{"formula": "AsSBr", "sg": "P21/m, #11", "xc": "DFT-LDA", "remark": "doubtful", "mean electron effective mass [electron masses]": 0.29}
{"formula": "W3TaS7Te", "sg": "P3m1, #156", "case": "neutral S vacancy (V_S) (site 7 of 7), relative to the pure elements, supercell of 36 atoms", "xc": "BEEF-vdW", "remark": "doubtful: it includes the strain energy of another functional's geometry", "formation energy [eV]": 2.8}
{"formula": "AlRhHf(100) slab", "sg": "Pnma, #62", "case": "d_slab = 12.6 Å", "xc": "GGA-PBEsol", "surface energy [J/m²]": 2.1}
{"formula": "B2NP(100) slab", "sg": "P-4m2, #115", "case": "d_slab = 13.0 Å", "xc": "GGA-PBEsol", "remark": "doubtful: the gap is so narrow that the bands may be crossed or inverted", "theoretical smallest direct gap [eV]": 0.751}
{"formula": "wurtzite ZnTe", "xc": "M05", "theoretical widest gap near the Fermi level [eV]": 3.198, "theoretical gap between filled and empty levels [eV]": 3.198, "lab value": "ZnTe (P63mc): band gap 2.3 eV (nanostructure, micro-photoluminescence of single nanowires at room temperature)"}
{"formula": "HfAs", "sg": "Cmcm", "case": "(001) surface, 10.9 Å film", "xc": "r²SCAN+SOC", "work function [eV]": 3.1}
{"formula": "Sc4Ba3O9", "sg": "R-3m, #166", "xc": "PBEsol+U", "theoretical widest gap near the Fermi level [eV]": 3.407, "theoretical gap between filled and empty levels [eV]": 3.407}
{"formula": "Sn3MoS4Te4", "sg": "Cm, #8", "case": "neutral Mo antisite on the Te site (Mo_Te) (3-fold site), relative to the pure elements, supercell of 24 atoms", "xc": "HSE06 hybrid DFT", "remark": "doubtful: it includes the strain energy of another functional's geometry", "formation energy [eV]": 1.4}